Calculations on BaAgAs in P63/mmc with r²SCAN yield a mean atomic volume of 28.0 Å³/atom. In experiments on BaAgAs (P63/mmc), the volume is 27.32 Å³/atom (diffraction).
With r²SCAN, we obtain for monoclinic Ba3 Mo1 O6 in P2₁/c (without spin polarization) a mean atomic volume of 16.2 Å³/atom.